HSE06 run on tellurium (#152) finished: calculated band gap = 0.56 eV; vs measured: band gap 0.34 eV (bulk)
LAK run on Ba2LaTaO6 (#12) finished: calculated band gap = 4.33 eV
HSE06@PBE run on wurtzite magnesia finished: calculated band gap = 5.07 eV; vs measured: MgO (rock salt, Fm-3m): band gap 7.7 eV
LDA run on ordered In2Si0.5Ge1.5O7 (#166), -3% uniaxial deformation along [1-100] finished: calculated band gap = 1.05 eV
LDA run on TaW3 (#223), +1% isotropic strain within the (110) plane finished: calculated band gap = 0.00 eV
PBE0@PBE run on La3NbO7 (#63) finished: calculated band gap = 5.49 eV; vs measured: La3NbO7 (phase not stated): band gap 3.9 eV (powder)
PW91 run on Mo2Ta2CN3 (#156) finished: calculated band gap = 0.00 eV
HSE06@PBE run on ordered Sn0.2Si0.8C (#156) finished: calculated band gap = 1.43 eV
GW (G0W0@PBE) run on vacancy-ordered double perovskite rubidium hexachlorotitanate(IV), with the lattice vectors of K2TiCl6 finished: calculated band gap = 4.65 eV
HSE06@PBE run on ordered In0.25Ga0.25Al0.5P (#25) finished: calculated band gap = 2.21 eV
TPSS run on CaOsS3 (#221) finished: calculated band gap = 0.00 eV
PBEsol run on CsCl-type MnHg (remark: not the ground state) finished: calculated band gap = 0.00 eV; vs measured: band gap 0 eV (metallic, no gap)
PBE run on body-centered cubic wolfram, (110) in-plane biaxial strain of +1.5%, no out-of-plane cell relaxation finished: calculated band gap = 0.00 eV; vs measured: unstrained W (Im-3m): band gap 0 eV (a metal, no gap)
HSE06@PBE run on monoclinic caustic soda (#11), +0.8% uniaxial deformation along [001] finished: calculated band gap = 4.56 eV
PBE0 run on Pb2LuNbO6 (Fm-3m) finished: calculated band gap = 4.53 eV
GLLB-SC run on WMo3S3Se5 (P3m1), +0.8% biaxial strain in the (0001) plane finished: calculated band gap = 0.58 eV
B3LYP run on wurtzite indium(III) nitride (#186) finished: calculated band gap = 1.00 eV; vs measured: band gap 0.69 eV (wurtzite, 298 K)
HSE06 run on ordered Ga0.6Al0.4P0.4As0.6 (#160) finished: calculated band gap = 1.79 eV
LDA run on CSi5 (#44), under 2 GPa finished: calculated band gap = 0.00 eV
WC run on IrRhPt6 (#187) finished: calculated band gap = 0.00 eV
PBE0@PBE run on Ag2S (Cmcm) finished: calculated band gap = 2.85 eV; vs measured: Ag2S (P21/c): band gap 1.14 eV
HSE06@PBE run on WMoTeSe3 (P1), +2% uniaxial strain along [001], other dimensions held finished: calculated band gap = 1.22 eV
PBEsol run on Ti2PtNiGe2 (#115) finished: calculated band gap = 0.34 eV
LDA run on TiMoS2Se2 (#156), under uniaxial strain of +1.5% in the [11-20] direction, other dimensions fixed finished: calculated band gap = 0.00 eV
PBEsol run on TaTiN2 (P-6), +1.5% biaxial strain in the (0001) plane, other dimensions held finished: calculated band gap = 0.00 eV
HSE06@PBE run on niobia (#55) finished: calculated band gap = 4.43 eV; vs measured: Nb2O5 (phase not stated): band gap 3.4 eV (approximate)
PBEsol run on V2WN3 (P-62c) finished: calculated band gap = 0.00 eV
LDA run on hcp iridium, +2% isotropic strain within the (0001) plane finished: calculated band gap = 0.00 eV; vs measured: unstrained Ir (fcc, Fm-3m): band gap 0 eV (a metal, no gap)
PBE run on cubic double perovskite strontium chromium rhenium oxide, -1.2% isotropic strain within the (110) plane (remark: doubtful) finished: calculated band gap = 0.00 eV; vs measured: Sr2CrReO6 (Fm-3m): band gap 0.21 eV (film, optical absorption and electrical transport)
LAK run on VNbO4 (#65), with the lattice vectors of TaNbO4 finished: calculated band gap = 0.00 eV
HSE03 run on ordered In0.5Ga0.5Se0.75Te0.25 (#42) (remark: doubtful: the step to a band edge, which was taken from another method's bands, may not hold here) finished: calculated band gap = 0.00 eV
PBE run on Nb2N3 (#164) finished: calculated band gap = 0.00 eV